formula, space group, system, functional, remark, result, experimental value
moissanite-6H (SiC), -, +1% biaxial strain parallel to (112̄0), r2SCAN, without LO-TO splitting, highest Γ-point phonon frequency 933 cm^-1, "unstrained SiC (3C (zinc blende), F-43m): highest zone-centre phonon 797.5 cm⁻¹ (292 K, FTIR reflectance)"
Nb2Se5, C2/m, -, MACE-MPA-0 (machine-learned potential), doubtful: it relaxed to a cell whose proportions differ from the given one's by over 8%, formation energy from the elements -0.5 eV atom⁻¹, -